{"formula": "CoIn2Ni", "sg": "P4/mmm, #123", "xc": "MACE-MPA-0 (machine-learned potential)", "cell volume per atom [A^3/atom]": 15.4}
{"formula": "Ge7C", "sg": "P3m1, #156", "xc": "DFT-PBE", "density [g/cm^3]": 5.142, "mean nearest-neighbour distance [angstrom]": 2.309, "a-axis lattice constant [angstrom]": 3.891, "unit-cell parameter c [angstrom]": 12.82, "average of the 4 shortest interatomic distances from the C site [angstrom]": 2.240}
{"formula": "W2MoCrN4", "sg": "P3m1", "case": "-1% biaxial strain in the (10-10) plane", "xc": "SevenNet-0 (machine-learned potential)", "strain energy per atom [meV atom⁻¹]": 2.147, "average in-plane stress (tensile positive) [GPa]": -4.063}
{"formula": "MgCuO2", "sg": "P-6m2", "xc": "DFT-PBEsol", "cell volume per atom [A^3/atom]": 10.8}
{"formula": "CdZn2S3", "sg": "P3m1", "case": "-1.2% biaxial strain in the (0001) plane", "xc": "DFT (LDA)", "calculated min. direct gap [eV]": 1.383}
{"formula": "InCuO", "sg": "Aem2, #39", "case": "-1.5% axial strain along [100] at fixed cross-section", "xc": "DFT-PBEsol", "near-Fermi-level density of states (DOS, window half-width ≈ 0.4 eV) [states/eV per atom]": 0.185, "strain energy per atom [meV atom⁻¹]": 1.919}
{"formula": "ordered MgSe0.25Te0.75", "sg": "P3m1, #156", "case": "+1% isotropic strain within the (0001) plane", "xc": "DFT-PBE", "a-axis lattice constant [angstrom]": 4.564, "unit-cell parameter c [angstrom]": 14.55, "density [g/cm^3]": 3.535, "mean nearest-neighbour distance [angstrom]": 2.737, "shortest Se nearest-neighbour distance [angstrom]": 2.589, "longest center-to-vertex distance in the Se coordination polyhedron [angstrom]": 2.709}
{"formula": "TlScS2", "sg": "P63/mmc", "lab value": "a = 3.761, c = 14.942 Å (powder)", "xc": "DFT-PBEsol", "a-axis lattice constant [angstrom]": 3.728, "unit-cell parameter c [angstrom]": 14.73, "density [g/cm^3]": 5.869, "mean nearest-neighbour distance [angstrom]": 2.714, "shortest Sc nearest-neighbour distance [angstrom]": 2.576, "longest center-to-vertex distance in the Sc coordination polyhedron [angstrom]": 2.576}
{"formula": "NiO", "case": "sheet, -2.4% uniaxial strain in its plane, at right angles to a shortest lattice vector", "xc": "PET-OMat-S (machine-learned potential)", "strain energy per atom [meV atom⁻¹]": 3.427, "in-plane uniaxial stress (+ tensile, − compressive) [N/m]": -1.264}
{"formula": "Ba2SrTi3O9", "sg": "P4mm", "case": "-1.6% biaxial strain in the (001) plane", "xc": "DFT-PBE", "directionally averaged hole effective mass (harmonic mean) [m_0]": 1.492, "strain energy per atom [meV atom⁻¹]": 5.044, "average in-plane stress (tensile positive) [GPa]": -3.704}
{"formula": "silicon dioxide (SiO2)", "sg": "P212121, #19", "lab value": "SiO2 (amorphous, fused silica): band gap = 9.0 eV (298 K)", "xc": "DFT-PBEsol", "calculated electronic band gap [eV]": 5.55}
{"formula": "Ba3HfSn2O9", "sg": "Pmmm, #47", "case": "at the lattice parameters of Ba3HfTi2O9", "xc": "DFT-PBE", "electron effective mass [m_0]": 0.27}
{"formula": "antifluorite magnesium stannide", "sg": "Fm-3m, #225", "case": "1.5 GPa", "lab value": "Mg2Sn (Fm-3m) at ambient pressure: volume = 25.73 Å³/atom (diffraction)", "xc": "DFT (LDA)", "cell volume per atom [A^3/atom]": 24.3}
{"formula": "LuAl3O6", "sg": "R3", "xc": "DFT-PBEsol", "E_form [eV per atom]": -3.19}
{"formula": "Ti2CS", "sg": "P63/mmc, #194", "case": "2 GPa", "lab value": "Ti2CS (P63/mmc) at ambient pressure: volume = 12.49 Å³/atom (diffraction)", "xc": "DFT (LDA)", "cell volume per atom [A^3/atom]": 11.7}
{"formula": "FeSi-type RuSi", "sg": "P213", "case": "-2.25% biaxial strain in the (001) plane, other dimensions held", "xc": "DFT-PBEsol", "strain energy per atom [meV atom⁻¹]": 23.18, "average in-plane stress (tensile positive) [GPa]": -13.43}